Calculated properties

Calculations on Nb4CrN5 in C2/m with GGA-PBE yield a net spin moment of 0.23 Bohr magnetons per atom.
Calculations on a nanosheet of PtSSe with GGA-PBE yield an ionization energy of 5.89 eV.
With MACE-MPA-0 (machine-learned potential), we obtain for trigonal scandium copper gallium oxide (ScCu2GaO4) in P-3m1 (uniaxial strain ε = +0.8% along [0001]) an energy relative to the unstrained structure of 0.701 meV per atom and a uniaxial stress (+ tensile, − compressive) of 2.274 GPa.
With GW (G0W0 from PBEsol), we obtain for cubic AlN in F-43m a calculated smallest direct gap of 5.825 eV. In the lab, AlN (F-43m) shows a smallest direct gap of 5.93 eV (film, spectroscopic ellipsometry).
Calculations on Li2NiH4 in I4/mmm (on the lattice of Li2PdH4) with HSE yield a calculated smallest direct gap of 2.448 eV.
With GW (G0W0 from PBE), we obtain for rhombohedral potassium silver tantalum oxide (KAgTa2O6) in R32 a calculated electronic band gap of 3.41 eV.
Calculations on tetragonal InGaBi2 intermetallic in P-4m2 with GGA-PBE (remark: without LO-TO splitting) yield a maximum zone-center phonon frequency (no LO-TO splitting) of 165 1/cm.
Calculations on monoclinic potassium iron oxide (K4Fe2O5) in P2_1/c with r²SCAN yield a net spin moment of 0.00 Bohr magnetons per atom.
With GGA-PBE, we obtain for cubic hafnium iron cobalt germanide (Hf4Fe6CoGe6) in Im-3m a lattice constant a of 7.866 Å.
Calculations on tetragonal lead niobium tungsten oxide (Pb2NbWO6) in P4/mmm (8 GPa) with GGA-PBE yield a density of states within about 0.2 eV of the Fermi energy of 0.351 states/eV per atom.
Calculations on L12 Ni3Fe with optB86b-vdW yield a net spin moment of 1.17 Bohr magnetons per atom. When it is measured, the saturation moment per atom is 1.2 μB (Cu3Au type, ordered, approximate).
Calculations on hexagonal LaH2F in P6/mmm (uniaxial strain ε = -1% along [11-20]) with r²SCAN yield an atomic volume of 17.5 Å3/atom.